V6SiC3 (P21/m)
functional: r2SCAN, for the best-conducting or the mean polarisation
remark: above a zero of ε1 at 1.11 eV that is too damped to count
lowest plasmon energy for the most conductive or the average polarisation: 22.44 eV

BaCuCl₃ (Cmcm)
functional: r2SCAN+rVV10
net magnetic moment μ: 0.0 μ_B/atom

Cd₂ZnS₃ (Cmc2₁), temperature: 600, bands: hse06, carriers: electrons, doping: 19
functional: AMSET without the carriers' screening of phonons (r2SCAN's bands fitted to HSE06's, with spin-orbit coupling)
Seebeck coefficient calculated with AMSET at 600 K and an electron concentration of 10¹⁹ cm⁻³: -183 uV/K
AMSET power factor at 600 K and optimal electron doping: 3.5 μW/(cm K²)
AMSET power factor at 600 K and optimal electron doping along the most favourable axis: 3.6 μW/(cm K²)
best-to-worst-axis S²σ ratio at 600 K from AMSET, at the electron concentration that maximizes the best-axis S²σ: 1.1
maximum n-type thermoelectric figure of merit at 600 K for an assumed κ_L: 0.18

BaAg2SiS4 (I222)
functional: r2SCAN+rVV10
rigidity modulus: 19 GPa
E-modulus: 51 GPa

chalcopyrite BeSiSb₂
functional: HSEsol
remark: without LO-TO splitting
highest phonon wavenumber at q = 0 (without LO–TO splitting): 523 cm^-1

GaGeO₃ (Cc)
functional: r2SCAN
atomic volume: 12 A^3/atom

chromium niobate (CrNbO₄) (C2/m)
functional: r2SCAN+U
remark: without scattering by spins
κ_L along a at 300 K (BTE, r2SCAN+U): 13.48 W m-1 K-1
κ_lat,b (300 K, BTE, r²SCAN+U): 20.94 W m-1 K-1
κ_ph ∥ c (300 K, BTE, r2SCAN with Hubbard U): 12.05 W m-1 K-1
maximum directional κ_L at 300 K from the r2SCAN+U phonon Boltzmann transport equation: 20.94 W m-1 K-1
average lattice thermal conductivity of the isotopically pure crystal at 300 K (BTE, r2SCAN+U): 15.63 W m-1 K-1

barium sulfide (BaS) (Pm-3m)
functional: r2SCAN
calculated band gap: 1.8 eV
lab value: BaS (rock salt, Fm-3m): band gap 3.8 eV (indirect)

TiNb₃S₆ (P6₃22)
functional: r2SCAN, with independent particles
k (film, λ = 365 nm): 1.66
thin-film refractive index (n) at λ = 365 nm: 3.12

murdochite-type Ni₆MnO₈ (Fm-3m)
functional: HSE06, on the structure from r2SCAN+U, of the electrons alone, at long wavelengths
optical birefringence: 0.000
n: 2.237

Y2CuGe4O12 (P-1)
functional: r2SCAN
rigidity modulus: 43 GPa
E-modulus: 114 GPa

Au3Cd7 (C2/m), no spin
functional: r2SCAN
heat of formation: -0.1 eV atom⁻¹

Y₃Ni₄Ga₄ (I-43m)
functional: r2SCAN
heat of formation: -0.6 eV atom⁻¹

HfGe₂O₆ (C2/c)
functional: G₀W₀@r2SCAN
calculated G0W0 direct quasiparticle gap: 7.03 eV

Na4Tl (I4/m)
functional: r2SCAN
atomic volume: 30 A^3/atom

α-SrSiO3 (C2/c)
functional: the Bethe-Salpeter equation for an X-ray absorption spectrum (on r2SCAN's bands)
remark: at one of O's 5 sites
σ_abs at the first O K-edge XAS peak (BSE): 2.22 Mb

HfTiCu (P4/nmm)
functional: Ziman's formula (on r2SCAN's electron-phonon coupling, with PBEsol's spin-orbit correction)
temperature coefficient of the phonon-limited resistivity at 300 K: 0.359 % per K

BaPdGa₆ (P4/mmm), (100) facet
functional: r2SCAN
surface energy per unit area: 0.8 J/m^2

Ca₃MgTe₄ (R-3m), temperature: 500
functional: r2SCAN
lattice thermal conductivity along the most conductive direction at 500 K (BTE, r2SCAN): 2.13 W m-1 K-1
κ_L (avg., isotopically pure, 500 K, r2SCAN-BTE): 1.90 W m-1 K-1
r2SCAN BTE 4ph share of heat-carrying phonon scattering at T = 500 K: 18.2 %
thermal-conductivity-weighted median phonon mean free path at 500 K from r2SCAN BTE calculations: 11.0 nm
κ_L along a at 500 K (BTE, r2SCAN): 1.77 W m-1 K-1
r2SCAN lattice thermal conductivity κ_L in the b direction at 500 K from the phonon Boltzmann equation: 1.77 W m-1 K-1

Cd₂Ge₂AsP₃ (C2)
functional: HSE06
net magnetic moment μ: 0.0 μ_B/atom

byströmite (magnesium antimonate), temperature: 300
functional: HSE06
lattice thermal conductivity along the c axis at 300 K (BTE, HSE06): 32.16 W m-1 K-1

SmMn₂O₅ mullite
functional: r2SCAN
remark: 4f moments left out
net magnetic moment μ: 0.0 μ_B/atom

HfGeH (C2/m)
functional: r2SCAN
atomic volume: 14 A^3/atom

BaMg2Cu (Cmcm), (041) surface
functional: r2SCAN
vacuum work function: 2.9 eV

NaCrP2S6 (P21/c), (100) surface
functional: r2SCAN
surface energy per unit area: 0.1 J/m^2

tetragonal silver indium selenide, (110) facet
functional: r2SCAN+rVV10
ionization potential (IP): 5.8 eV

spinel CoCr2O4 (Fd-3m), double counting: following, kelvin: 600
functional: r2SCAN+DMFT at 600 K, paramagnetic
largest PM-state long-lived site magnetic moment along one axis calculated with DMFT: 2.90 μB
largest instantaneous local magnetic moment along one axis from DMFT: 3.04 μB

Rb₂SeS₂ (Cmc2₁)
functional: HSE06
calculated direct band gap: 2.08 eV

ZrPdSb (Pnma)
functional: r2SCAN
heat of formation: -0.8 eV atom⁻¹

TlPaO₃ (Pm-3m)
functional: PBEsol
net magnetic moment μ: 0.0 μ_B/atom

PtTe2 (P-3m1)
functional: vdW-DF-cx
calculated band gap: 0.0 eV
lab value: PtTe2 (1T monolayer, P-3m1): band gap 0.51 eV (monolayer, film, scanning tunneling spectroscopy)

NbSiAs (P4/nmm)
functional: PBEsol
electron-phonon-coupling-weighted log-average phonon energy: 20.1 meV
electron–phonon coupling constant times mean square phonon energy: 116 meV²